Calculated properties

formula & symmetry & case & functional & remark & result & experiment \\
\hline
rock-salt HfC & Fm-3m & at 16 GPa & GGA-PBEsol & - & resistivity at 300 K 11 μΩ cm & HfC (rock salt, Fm-3m) at ambient pressure: resistivity = 45 μΩ cm \\
TiWRuIr & P4mm & - & GGA-PBEsol & - & resistivity times mean free path, ρλ (mean over directions) 9.714 10⁻¹⁶ Ω m²; resistivity times mean free path, ρλ (in the basal plane) 7.664 10⁻¹⁶ Ω m²; resistivity times mean free path, ρλ (along c) 20.89 10⁻¹⁶ Ω m²; Poisson's ratio (Hill average) 0.353; longitudinal speed of sound in a polycrystal 4.924 km/s; transverse speed of sound in a polycrystal 2.348 km/s & - \\
high-pressure rhombohedral KO$_{3}$Cl & - & - & GGA-PBEsol & - & lowest optical phonon at the zone centre (negative if imaginary) 95.20 cm⁻¹ & - \\
IrPdSi$_{2}$ & P4/mmm & - & GGA-PBEsol & without LO-TO splitting & top optical phonon 372 cm⁻¹ & - \\
Nb$_{2}$VCN$_{2}$ & P$\bar{6}$m2 & - & GGA-PBEsol & - & volume 10 Å³ per atom & - \\
ordered Zr$_{0.5}$Ti$_{0.5}$N & P4/mmm & - & GGA-PBEsol & - & volume 11 Å³ per atom & - \\
TiGa & Pm$\bar{3}$m & - & rev-vdW-DF2 & - & volume 16 Å³ per atom & - \\
ordered In$_{0.5}$Sc$_{0.5}$N & P$\bar{4}$m2 & - & DFT-LDA & - & mean electron mass 0.28 electron masses & - \\
indium phosphide & - & +1.5% (111) biaxial strain & HSE06@PBE & - & theoretical band gap 1.1 eV & unstrained InP (zincblende, F-43m): band gap = 1.42 eV \\
NaCl-type scandium phosphide & - & - & PET-OMAD-S (machine-learned potential) & - & volume 18 Å³ per atom & volume = 18.74 Å³/atom (diffraction) \\
cubic lithium sulfide & - & - & r²SCAN & - & volume 16 Å³ per atom & volume = 15.62 Å³/atom (diffraction) \\
osmium disulfide & P4$_{2}$/mnm & - & optB88-vdW & - & density of states within about 0.2 eV of the Fermi level 0.283 states/eV per atom & - \\
B32 lithium aluminide & - & - & GGA-PBEsol & - & density of states within about 0.2 eV of the Fermi level 0.180 states/eV per atom; mean Fermi velocity 5.512 10⁵ m/s; Drude plasma energy (mean over directions) 3.060 eV; resistivity times mean free path, ρλ (mean over directions) 31.00 10⁻¹⁶ Ω m² & - \\
AlB2-type scandium diboride & - & - & GGA-PBEsol & - & lattice constant a 3.126 Å; lattice constant c 3.484 Å; density 3.749 g/cm³; mean distance to the nearest neighbour 2.039 Å & a = 3.15, c = 3.52 Å (diffraction), density = 3.67 g/cm³ (hexagonal) \\
indium monotelluride & Fm$\bar{3}$m & -1% (111) biaxial strain & vdW-DF-C09 & - & volume 30 Å³ per atom & unstrained InTe (Fm-3m): volume = 29.22 Å³/atom (diffraction) \\
AgAl3 & P4/mmm & - & DFT-LDA & - & theoretical band gap 0.0 eV & - \\